Computed values

Task: estimate the rVV10 result for C28H12F4N4O2S2 (P-1) (remark: doubtful: the gap is so narrow that the bands may be inverted).
Answer: electron effective mass 1.77 m₀

Task: estimate the DFT-HSE06 result for SnTi2SSe5 (P3m1) (remark: doubtful: it includes the strain energy of another functional's geometry).
Answer: formation energy from the elements -0.97 eV per atom

Q: What does DFT (LDA) give for W2Mo2SSe7 (P3m1)?
A: The computed lowest direct band-gap energy E_dir is 0.725 eV.

Task: estimate the PET-OMat-S (machine-learned potential) result for IrB2 (Pmmn).
Answer: minimum optical phonon frequency ω_min at the Γ point (imaginary modes negative) 76.76 1/cm

Task: estimate the DFT-PBEsol result for MnFe3 (Pmma) (+3% uniaxial strain along [100]).
Answer: near-Fermi-level density of states (DOS, window half-width ≈ 0.2 eV) 1.135 states/eV per atom, spin polarization P close to the Fermi level 48.19 %, highest spin magnetic moment among all atomic sites 2.213 μ_B, strain energy Es 8.510 meV/atom and stress along the uniaxial loading direction (positive for tension) 8.314 GPa

Q: What does rev-vdW-DF2 give for TiNb3S8 (P-3m1) (-1% biaxial strain in the (0001) plane)?
A: The near-Fermi-level density of states (DOS, window half-width ≈ 0.4 eV) is 0.481 states/eV per atom, the strain energy Es is 2.628 meV/atom and the average in-plane stress (tensile positive) is -2.057 GPa.

Q: What does LAK give for Ga2CrTeO8 (Cmmm)?
A: The net magnetization is 0.17 μB per atom.

Task: estimate the DFT-HSE06 result for Cr7Ir (P4/mmm) (on the lattice of Co7Ir).
Answer: computed band gap 0.00 eV

Task: estimate the DFT-PBEsol result for Fr2CuCl5 (P4/mmm) (-0.75% biaxial strain in the (001) plane) (remark: doubtful: the k-mesh, or the interpolation on it, may be too coarse).
Answer: highest spin magnetic moment among all atomic sites 0.281 μ_B

Q: What does DFT-PBEsol give for MnFe2PdCo2 (P4mm) (remark: doubtful: it relaxed to a cell whose proportions differ from the given one's by over 8%)?
A: The bulk modulus is 194 GPa.

Experiment gives ZnFe2O4 (Fd-3m) a bulk modulus of 182.4 GPa (from ultrasonic elastic constants of Li et al.).
Task: estimate the DFT-PBEsol result for ZnFe2O4 (Imma).
Answer: bulk modulus 177 GPa

Task: estimate the DFT-HSE06 result for Lu2Co3NiSi4 (C222).
Answer: computed band gap 0.00 eV

Q: What does DFT-r2SCAN give for ordered AlP0.2Sb0.8 (R3m) (+1% biaxial strain in the (0001) plane)?
A: The electron effective mass is 0.17 m₀.

Task: estimate the EAM (force field) result for Co7Au (Fm-3m) (on the lattice of Co7Cu).
Answer: bulk modulus 223 GPa

Task: estimate the DFT-PBEsol result for Mo4Rh8Co3Ni (Cm) (+1% biaxial strain in the (010) plane).
Answer: net magnetization 0.13 μB per atom

Task: estimate the DFT-PBEsol result for La2Ni2SnSiN2 (P4mm).
Answer: near-Fermi-level density of states (DOS, window half-width ≈ 0.2 eV) 0.468 states/eV per atom, G_Hill 54.57 GPa, VRH Young's modulus 143.6 GPa, C11 165.3 GPa, C12 110.5 GPa and C13 97.56 GPa

Q: What does DFT-r2SCAN give for LaAu3O4 (Pm-3n)?
A: The near-Fermi-level density of states (DOS, window half-width ≈ 0.4 eV) is 0.298 states/eV per atom.

Q: What does DFT-PBEsol give for UMo4Al8 (I4/mmm)?
A: The V/N is 16.6 Å^3/atom.

Q: What does HSE06+D3 give for CCl4 (Cmc21)?
A: The computed band gap is 6.25 eV.

As measured, C22H17N (C2) has a volume of 9.67 Å³/atom (133 K, diffraction).
Task: estimate the r²SCAN+D3(BJ) result for C22H17N (C2).
Answer: V/N 9.3 Å^3/atom

Q: What does DFT-HSE06 give for La2YScO6 (P-6m2) (-3% uniaxial strain along [0001])?
A: The a-axis length is 6.088 Å, the lattice parameter c is 5.967 Å, the mass per unit volume is 4.402 g/cm3, the mean distance to the closest neighbouring atom is 2.236 Å, the distance from scandium to the closest atom in its first coordination shell is 2.188 Å and the longest Sc bond length in the first coordination shell is 2.188 Å.

Task: estimate the DFT-PBEsol result for ordered Al0.5In0.5S (R-3m).
Answer: C33 121.4 GPa, C44 14.87 GPa, Poisson's ratio (Voigt–Reuss–Hill average) 0.321, longitudinal sound speed in the polycrystalline material 4.756 km/s, vt (polycrystal) 2.439 km/s and Debye temperature ΘD from the average sound velocity 300.5 K

Q: What does DFT-HSE06 give for LiCuHgSiS4 (I-4)?
A: The formation energy from the elements is -0.73 eV per atom.

Task: estimate the PET-OMat-S (machine-learned potential) result for Ca2CoNi3P4 (P-4m2).
Answer: G_Hill 57.42 GPa, VRH Young's modulus 148.4 GPa, C11 185.3 GPa, C12 78.58 GPa, C13 85.89 GPa and C33 201.3 GPa